Computed values

Q: What does r2SCAN+rVV10 give for BaAg4Te3(010) surface (Cmcm)?
A: The VBM depth below vacuum is 4.04 eV.

Task: estimate the r2SCAN result for anti-K2NiF4-type Ca4Sb2O.
Answer: volume 25.5 Å3/atom
When Ca4Sb2O (I4/mmm) is measured, the volume is 25.53 Å³/atom (diffraction).

Q: What does Meep, on r2SCAN+rVV10 with the gap of HSE06 give for chalcopyrite AgInTe2?
A: The extinction ratio of the wire-grid polariser at a wavelength of 248 nm is 40.4 dB and the wire grid polarizer transmission (248 nm) is 41 %.

Task: estimate the HSE06 result for Sc2UO6 (P321).
Answer: computed direct band gap 3.93 eV

Task: estimate the r2SCAN result for Cu2InAlS4 (I-4).
Answer: lattice contribution to the thermal conductivity along a at 300 K (Boltzmann transport, r2SCAN functional) 6.49 W m⁻¹ K⁻¹, lattice thermal conductivity along the b axis at 300 K (BTE, r2SCAN) 6.49 W m⁻¹ K⁻¹, c-axis lattice thermal conductivity at 300 K from the Boltzmann transport equation with r2SCAN 5.88 W m⁻¹ K⁻¹, Λ_50 at 300 K (phonon BTE, r2SCAN) 170.5 nm, directionally averaged lattice thermal conductivity κ_l at 300 K for a monoisotopic composition (Peierls–Boltzmann equation, r2SCAN) 6.31 W m⁻¹ K⁻¹ and Γ_4ph/Γ_total of heat-carrying phonons at 300 K (r2SCAN, BTE) 15.3 %

Q: What does r2SCAN+rVV10 give for Sm3GaO6 (Cmc21)?
A: The modulus of rigidity is 62 GPa and the Young's modulus of elasticity is 163 GPa.

Task: estimate the r2SCAN result for the (01-12) surface of CaHf(BO3)2 (R-3).
Answer: VBM depth below vacuum 7.80 eV

Task: estimate the r2SCAN result for HfZr3S6 (C2/m).
Answer: magnetic moment per atom 0.00 Bohr magnetons per atom

Task: estimate the Boltzmann equation in r2SCAN result for LiLa2FeO6 (R-3) (remark: without scattering by spins).
Answer: κ_L,max/κ_L,min at 300 K (r2SCAN, BTE) 1.43, lattice contribution to the thermal conductivity along the least conducting axis at 300 K, calculated by solving the BTE with the r²SCAN functional 2.00 W m⁻¹ K⁻¹ and lattice thermal conductivity (κ_xx + κ_yy + κ_zz)/3 at 300 K in r2SCAN 2.29 W m⁻¹ K⁻¹

Q: What does r2SCAN+rVV10 give for CuMg2AlTe4 (I-42m)?
A: The E_form is -0.69 eV atom⁻¹.

Task: estimate the r2SCAN result for Ca3TeO6 (P21/c).
Answer: compression modulus 126 GPa

Task: estimate the r2SCAN result for KCuSn2 (Cmcm).
Answer: resistivity ρ at 300 K 34.3 micro-ohm cm

Q: What does an optimally tuned hybrid (PBE-based) give for MgGeAs2 (I-42d)?
A: The tuned amount of Fock exchange in the short range is 26.4 % and the Wannier spread Ω of the orbital used for tuning is 3.17 Å².

Q: What does anisotropic Eliashberg theory in r2SCAN give for LaNi2Al3 (Cmcm)?
A: The anisotropic Eliashberg T_c (r2SCAN, with any spin-orbit correction) is 0.0 K.

Task: estimate the r2SCAN+rVV10 result for InSn2S4 (C2/m).
Answer: modulus of rigidity 19 GPa and Young's modulus of elasticity 50 GPa

Task: estimate the r2SCAN result for Fe8Si(11-1) surface (C2/m).
Answer: surface formation energy 2.54 J m-2

Task: estimate the vdW-DF-cx result for SrMg3Ga2 (P6/mmm).
Answer: magnetic moment per atom 0.00 Bohr magnetons per atom

Task: estimate the r2SCAN result for Cu6ZnAl3 (P21/m).
Answer: E_form -0.20 eV atom⁻¹

Task: estimate the r2SCAN result for Hf5NbC6 (C2/m).
Answer: E_p,mid/E_p,max of the three principal plasma energies 0.99, flat-surface absorptance averaged over the solar spectrum 54 %, visible light transmittance of a film 200 nm thick 0.00 %, plasmonic figure of merit −ε′/ε″ at 555 nm 0.00, reflectance at 555 nm 41 % and polarised reflectance contrast ΔR at 555 nm 0 points

Task: estimate the r2SCAN result for SmCuIn2 (Cmcm) (remark: 4f moments left out).
Answer: magnetic moment per atom 0.00 Bohr magnetons per atom

Q: What does HSE06+D3 give for delta-LiV2O5?
A: The computed band-gap energy is 1.95 eV.

Q: What does r2SCAN give for TlVO3 (Pbcm)?
A: The optical dielectric constant calculated with r2SCAN is 4.29.

Task: estimate the HSE06 result for Al4V2O9 (P-3c1).
Answer: computed band-gap energy 2.62 eV

Task: estimate the HSE06 result for ZnPdF6 (R-3).
Answer: computed band-gap energy 3.92 eV

Q: What does an optimally tuned hybrid with spin-orbit coupling give for orthorhombic CsCu5S3?
A: The computed band-gap energy is 1.40 eV.
Experimentally, it has a band gap of 1.41 eV (UV-vis diffuse reflectance).

Q: What does r2SCAN's bands fitted to HSE06's (with spin-orbit coupling) give for chalcopyrite ZnSiAs2 (I-42d)?
A: The E_g of the adopted band structure in HSE06 with spin-orbit interaction is 1.70 eV.

Q: What does r2SCAN give for Y3Co2B2N3 (I4/mmm)?
A: The ρ is 6.25 g/cm^3, the energy above the lowest-energy combination of other phases is -3 meV atom⁻¹, the cohesive energy E_c is 6.16 eV atom⁻¹ and the electronic DOS g(E_F) is 0.21 per eV per atom.

Task: estimate the HSE06 result for V2O3F (Cmcm).
Answer: phonon mean free path at 50% cumulative lattice thermal conductivity at 300 K (BTE, HSE06) 49.3 nm and 4ph share of the total scattering rate of heat-carrying phonons at 300 K (HSE06 phonon BTE) 4.0 %

Q: What does HSE06 give for Ga4SnO8 (C2/m)?
A: The 300 K lattice thermal conductivity (LTC) along a from the Peierls–Boltzmann equation using HSE06 is 8.47 W m⁻¹ K⁻¹, the bb component of the lattice thermal conductivity tensor at 300 K (BTE with HSE06 force constants) is 19.43 W m⁻¹ K⁻¹, the lattice thermal cond. κ_latt ∥ c (T = 300 K, HSE06, Boltzmann eq.) is 11.37 W m⁻¹ K⁻¹, the phonon mean free path at 50% cumulative lattice thermal conductivity at 300 K (BTE, HSE06) is 52.9 nm, the directionally averaged lattice thermal conductivity κ_L of the isotopically pure crystal at 300 K from the HSE06 phonon BTE is 13.32 W m⁻¹ K⁻¹ and the 4ph share of the total scattering rate of heat-carrying phonons at 300 K (HSE06 phonon BTE) is 5.2 %.

Task: estimate the r2SCAN result for the (10-11) surface of SrZn2As2 (P-3m1).
Answer: surface formation energy 0.43 J m-2

Q: What does HSE06 give for Ag2PtF6 (P-31m)?
A: The computed band-gap energy is 3.45 eV.

Q: What does r2SCAN give for Ba2Mg3H10 (C2/m)?
A: The optical dielectric constant calculated with r2SCAN is 4.08.